First-principles data

DFT (PBEsol) gives the SnSi4C3Ge2(1 0 0) surface [I-4m2] (d_slab = 6.9 Å) a mean nearest-neighbour (NN) spacing of 2.004 Å, a slab thickness between the outermost nuclei of 6.611 Å and a closest atom–atom distance of 1.804 Å.
DFT (PBE) predicts that MoGeSi [Pmn21] has an electronic DOS in a window of about ±0.4 eV centered on the Fermi energy of 0.131 states/eV per atom.
HSE06+D3(BJ) predicts that LaGaSc2O6 [R3] has a computed widest DOS gap near the Fermi level EF of 6.117 eV and a computed ε(lowest unoccupied) − ε(highest occupied) of 6.117 eV.
PET-OMAD-S (machine-learned potential) gives the Cs2Se3(1 0 0) surface [Cmc21] (d_slab = 8.1 Å) a surface formation energy of 0.2 J m⁻².
DFT (PBEsol) gives the full-Heusler FeCo2Ge(1 1 0) surface (d_slab = 6.0 Å) a mean nearest-neighbour (NN) spacing of 2.392 Å, a slab thickness between the outermost nuclei of 4.242 Å and a closest atom–atom distance of 2.345 Å.
DFT (PBEsol) gives CoNi3B2 [Fmm2] a magnetic moment of 0.1 μB per atom.
Measurements on undoped Bi2Se3 (tetradymite, R-3m) find a band gap of 0.27 eV (298 K). r2SCAN0 predicts that a substitutional Cr impurity at the Bi site (site 1 of 2) in Bi2Se3 [Pnma] (doped with 6.25% chromium) has a computed widest DOS gap near the Fermi level EF of 1.972 eV, a computed ε(lowest unoccupied) − ε(highest occupied) of 1.972 eV, a total spin magnetic moment of the cell of 3 μB and a largest atomic spin magnetic moment of 3.326 μB.
DFT (PBE) predicts that substitutional Pd in Cu (substituted fraction x = 1/27) has an a-axis lattice constant of 3.647 Å, a mean distance between the dopant and its 12 nearest neighbours of 2.608 Å and a relative variation of the volume per atom of 1.276 %.
PET-MAD-S 1.6+D3(BJ) (machine-learned potential) predicts that Sc4Ga3AlN8 [Cm] has a G_Hill of 146.3 GPa, a polycrystalline Young's modulus (Hill) of 364.6 GPa, a frequency of the highest optical mode at Γ in the computed cell of 729.9 cm⁻¹, a Poisson's ratio from the Hill-averaged bulk and shear moduli of 0.246, an aggregate compressional wave velocity VP of 8.926 km/s and a vt (polycrystal) of 5.181 km/s.
DFT (PBE) gives a substitutional P impurity at the S site (next to 3 Re) in MoRe3S4Te4 [R3m] (substituted fraction x = 1/8) (remark: doubtful: it includes the strain energy of another functional's geometry) a substitutional energy of 0.8 eV.
DFT (PBEsol) gives a neutral N vacancy (site 3 of 4) in B3N2P [Cm] (36-site supercell, all Δμ = 0 relative to the elemental phases) a formation energy E_f of 3.0 eV.
Measurements on bulk K (Im-3m) find a band gap of 0 eV (a metal, no gap). DFT (PBEsol) gives the (111) surface of K [Im-3m] (10.5 Å film) a computed electronic band gap of 0.0 eV.